First-principles data

| compound | space group | system | functional | remark | result | experiment |
|---|---|---|---|---|---|---|
| BN | Fmm2 | - | LDA | doubtful: it includes the strain energy of another functional's geometry | energy difference ΔE with respect to the P63/mmc phase 0.18 meV atom⁻¹ | - |
| B3PAsSb | P3m1, no. 156 | - | PET-OMAD-S (machine-learned potential) | - | wavenumber of the lowest-lying optical phonon at the Brillouin zone centre (negative if imaginary) 94.50 cm⁻¹ | - |
| WO3 | Pm-3m | - | LDA | - | cell volume per atom 13.3 Å³ per atom | WO3 (P21/c): volume = 13.24 Å³/atom (diffraction) |
| Ta4BiAgO12 | P-1, no. 2 | - | HSE03 | - | calculated VBM–CBM gap 3.67 eV | - |
| ordered CdS0.5Se0.5 | P-4m2, no. 115 | - | MACE-MPA-0 (machine-learned potential) | - | K_0 44 GPa | - |
| NaV2O5 | Pmmn | started as Pmn21 | MACE-MPA-0 (machine-learned potential) | - | cell volume per atom 13.5 Å³ per atom | volume = 12.12 Å³/atom (diffraction) |
| trigonal Cr2NaK3O8 | - | +3% strain applied along the [0001] axis | PBEsol | - | cell volume per atom 16.0 Å³ per atom | unstrained Cr2NaK3O8 (P-3m1): volume = 15.97 Å³/atom (diffraction) |
| Heusler SnCoCu2 | - | - | r2SCAN | doubtful | cell volume per atom 13.7 Å³ per atom | - |